According to SCAN0, TlBi2S4Cl [C2/m] (pressurized to 1.5 GPa) has a calculated band-gap energy of 2.48 eV.

According to HSE12, CO2 [P42/mnm] has an effective mass of electrons of 0.70 m_0.

At the TASK level, ordered AlP0.4Sb0.6 [Imm2] shows an effective mass of electrons of 0.35 m_0.

At the r2SCAN level, cubic perovskite MoPbO3 shows a 589 nm reflectivity of 51.77 %, an index of refraction at 589 nm of 1.227, an imaginary refractive index (589 nm) of 2.284, an index of refraction at 193 nm of 2.341 and an imaginary refractive index (193 nm) of 1.336.

According to PET-OMAD-S (machine-learned potential), Ag4SeO5 [I4/m] (remark: without LO-TO splitting) has a highest phonon wavenumber at q = 0 (without LO–TO splitting) of 581 cm-1.

At the SevenNet-0 (machine-learned potential) level, strontium scandium ruthenium oxide (Sr2ScRuO6) [P4/mmm] shows a shear modulus (VRH average) of 60.95 GPa, a VRH Young's modulus of 158.1 GPa, an elastic tensor component C11 of 210.9 GPa, an elastic tensor component C12 of 82.53 GPa, an elastic tensor component C13 of 83.81 GPa and an elastic tensor component C33 of 248.9 GPa.

At the GAM level, the Ga-Fe compound GaFe [Pm-3m] (remark: doubtful: it relaxed to a cell whose proportions differ from the given one's by over 8%) shows a magnetic moment per atom of 1.16 μB per atom.

According to N12, pyrochlore gadolinium stannate has a largest atomic spin magnetic moment of 6.741 μB. Experimentally, it has an ordered moment of 6 μB (pyrochlore, for Gd, 0.1 K, powder neutron diffraction).

At the LDA level, the U-Co-Ga compound UCoGa5 [P4/mmm] (+1.5% (001) biaxial strain) shows an atomic volume of 16.3 Å^3/atom. As measured, unstrained UCoGa5 (P4/mmm) has a volume of 17.21 Å³/atom (diffraction).

At the r2SCAN level, magnesium antimonide (MgSb2) [Cmce] shows a shear modulus (VRH average) of 23.24 GPa, a VRH Young's modulus of 59.09 GPa, a polycrystalline Poisson's ratio ν (Hill average) of 0.271, a polycrystalline longitudinal sound velocity of 3.777 km s⁻¹, a polycrystalline transverse sound velocity of 2.116 km s⁻¹ and an elastic Debye temperature θ_D of 229.4 K.

At the PBEsol level, a sheet of SnTe shows an ionization potential of 3.99 eV.

At the r2SCAN level, CaSc2Te4 [I422] (on the lattice of CaAl2Te4) shows a calculated minimum vertical band gap of 0.936 eV.

According to r2SCAN, Al3InBP5 [R3m] (at the lattice parameters of InAl3BAs5) has an average nearest-neighbor distance ⟨d_NN⟩ of 2.355 angstrom and an average first-shell bond length around the P site of 2.435 angstrom.

At the rVV10 level, uranium(VI) oxide [P6/mmm] shows an imaginary refractive index (193 nm) of 1.103.

According to DD-r2SCANH, C6F4Br2 [P21/c] has a calculated minimum vertical band gap of 6.238 eV.

According to MACE-MPA-0 (machine-learned potential), lithium barium copper oxide (LiBa2CuO4) [P4/mmm] has a bulk elastic modulus of 79 GPa.